DFT results

HSE06 hybrid DFT run on hexagonal Gd2O3 (P-3m1), -2.4% biaxial strain in the (10-10) plane finished: volume = 14 Å³/atom; vs experiment: unstrained Gd2O3 (Ia-3): volume 15.70 Å³/atom (diffraction)
HSE06+D3(BJ) run on C6N6O3 (P63/m), at 2 GPa finished: volume = 12 Å³/atom
SevenNet-l3i5 (machine-learned potential) run on PdAuCu (I4mm) finished: volume = 15 Å³/atom
DFT-LDA run on alpha-TiCr2 finished: volume = 13 Å³/atom; vs experiment: TiCr2 (P63/mmc): volume 14.05 Å³/atom (diffraction)
MS-PBEl run on ordered Cd0.5Mg0.5S0.5Se0.5 (R3m) finished: volume = 26 Å³/atom
DFT-LDA run on Ag5Pt (Pmmm) finished: volume = 16 Å³/atom
r2SCAN meta-GGA run on Mg3Y (Pm-3m) finished: volume = 25 Å³/atom
MS1 run on ZrVCo (Imma) finished: volume = 15 Å³/atom
DFT-LDA run on ordered Cd0.8Zn0.2S0.6Te0.4 (R3m) finished: volume = 27 Å³/atom
GFN1-xTB (tight binding) run on Ga3AlP4 (P3m1) finished: volume = 22 Å³/atom
r²SCAN+D4 run on Ba3MgO4 (R-3c) finished: volume = 19 Å³/atom
HSE06 hybrid DFT run on NiPt3Al8 (Pm-3m) finished: volume = 17 Å³/atom
HSEsol+SOC run on Ga2Al4N5P (P3m1), +0.75% biaxial strain in the (11-20) plane finished: volume = 12 Å³/atom
PET-MAD-S 1.6 (machine-learned potential) run on LaLuCu2O2Se2 (P4mm), -1.6% uniaxial strain along [100] finished: volume = 17 Å³/atom
r2SCAN meta-GGA run on BaSrCoNiO6 (F-43m) (remark: doubtful) finished: volume = 11 Å³/atom
r2SCAN meta-GGA run on Sn3Ge4C (P3m1), at 3 GPa finished: volume = 23 Å³/atom
DFT-LDA run on Y3Au2Ga (P4/mmm) finished: volume = 22 Å³/atom
HISS run on L12 Ni3Sn, -0.8% uniaxial strain along [001] finished: volume = 12 Å³/atom; vs experiment: unstrained Ni3Sn (Pm-3m): volume 13.03 Å³/atom (diffraction)
PET-MAD-S 1.6 (machine-learned potential) run on Ru7Al (Fm-3m) finished: volume = 14 Å³/atom
r2SCAN meta-GGA run on Cs2NaZnF6 (Fm-3m), at 16 GPa finished: volume = 13 Å³/atom
PET-OMAD-S (machine-learned potential) run on ZrCu2Ge (Fm-3m) finished: volume = 15 Å³/atom
r2SCAN meta-GGA run on V2MoCr (Fm-3m) finished: volume = 13 Å³/atom
r2SCAN meta-GGA run on Au2Pd2SnSb (R3m) finished: volume = 21 Å³/atom
r2SCAN meta-GGA run on Pb2SnSSe2 (P-3m1) finished: volume = 28 Å³/atom
DFT (PBEsol) run on ordered Ga0.75Al0.25P0.25As0.75 (R3m), +1.2% biaxial strain in the (11-20) plane finished: volume = 22 Å³/atom
PET-OMAD-S (machine-learned potential) run on KAlS2 (P-4m2) finished: volume = 26 Å³/atom
GFN1-xTB (tight binding) run on rock-salt TiC, +0.75% uniaxial strain along [001] finished: volume = 10 Å³/atom; vs experiment: unstrained TiC (Fm-3m): volume 10.13 Å³/atom (diffraction)
DFT (PBEsol) run on Ru, -1.5% uniaxial strain along [11-20] finished: volume = 13 Å³/atom; vs experiment: unstrained Ru (P63/mmc): volume 13.57 Å³/atom (diffraction)
PET-OMat-S (machine-learned potential) run on Rb5AuI4 (I4/mmm) finished: volume = 51 Å³/atom
PET-OMAD-S+D3(BJ) (machine-learned potential) run on MgHg2Zn5Te8 (P3m1) finished: volume = 29 Å³/atom
HSE06 hybrid DFT run on ordered Mg0.25Hg0.25Zn0.25Cd0.25Te (Cm), -2% biaxial strain in the (010) plane finished: volume = 33 Å³/atom
DFT (PBEsol) run on NbIn2 (P4/mmm) finished: volume = 21 Å³/atom